Calculated properties

With DFT (PBEsol), we obtain for a sheet of ZrSSe (+1.5% biaxial strain in its plane) (remark: doubtful) a CBM depth below vacuum of 5.12 eV. Calculations on the Co-Ni-Sn compound CoNi3Sn4 [R3] with AM05 yield a density of states at the Fermi level of 0.557 states/eV per atom. With DFT (PBEsol), we obtain for the silver cobalt oxide AgCoO2 [R-3m] (uniaxial ε_[0001] = +1.5%, ε_⊥ = 0) a ΔE vs. the undeformed cell of 2.638 meV per atom and a uniaxial normal stress (compression negative) of 5.077 GPa. With MACE-MPA-0+D3(BJ) (machine-learned potential), we obtain for the cesium strontium vanadium oxide Cs2SrV4O12 [P4/mmm] an average volume per atom of 19.2 Å³/atom. Measurements on it find a volume of 18.40 Å³/atom (diffraction). Calculations on PbSi3C2Ge2 [Cm] with GFN1-xTB (tight binding) yield an electronic density of states near the Fermi level (within about 0.2 eV) of 0.168 states/eV per atom. With r²SCAN+rVV10, we obtain for TiReSe3Te [P3m1] (at 6 GPa) an electronic density of states near the Fermi level (within about 0.2 eV) of 0.619 states/eV per atom. Calculations on ordered Ge0.25Si0.75 [Pmm2] (P = 4 GPa) with Tersoff (force field) yield an average volume per atom of 19.8 Å³/atom. With DFT (PBE), we obtain for BeO [P42/mnm] an electron effective mass of 0.56 m_0. Calculations on the strontium manganese oxide SrMn2O3 [Cmmm] with DFT (PBEsol) yield an electronic density of states near the Fermi level (within about 0.2 eV) of 0.366 states/eV per atom, a spin polarisation in the vicinity of the Fermi level of -38.79 % and a maximum local spin moment of 3.202 μB. With PET-MAD-S 1.6 (machine-learned potential), we obtain for a sheet of FeTaSe4 (+3.6% uniaxial strain along a shortest lattice vector, other dimensions held) (remark: without LO-TO splitting) a highest optical phonon frequency at Γ of 307 cm⁻¹. Calculations on HfZr4Ti3Si8 [Pm] with DFT (PBE) yield a formation energy from the elements of -0.84 eV atom⁻¹. With DFT (PBEsol), we obtain for the lithium iron oxide Li2FeO3 [Cmc21] a computed band-gap energy of 0.26 eV. With HSE06 hybrid DFT, we obtain for Nd2NiO4 [I4/mmm] (at 9 GPa) (remark: not the ground state) a computed band-gap energy of 0.00 eV. With DFT (PBEsol), we obtain for the copper gallium aluminum oxide Cu2GaAlO4 [P-3m1] (-1% isotropic strain within the (0001) plane) a cell length a of 2.882 Å, a unit-cell parameter c of 11.41 Å, a mass per unit volume of 5.820 g/cm3, a nearest-neighbor distance averaged over all atoms of 1.874 Å, a minimum first-shell distance around Cu of 1.849 Å and a first-shell Cu bond distance (max.) of 1.854 Å. Calculations on ordered BiTe0.5Se0.5 [R-3m] with DFT (PBEsol) yield an average volume per atom of 29.4 Å³/atom. With MACE-MPA-0 (machine-learned potential), we obtain for the Co-Cu-In compound CoCuIn3 [P3m1] (+1% isotropic strain within the (11-20) plane) a ΔE vs. the undeformed cell of 1.666 meV per atom and a direction-averaged in-plane stress σ_ip (positive for tension) of 1.395 GPa.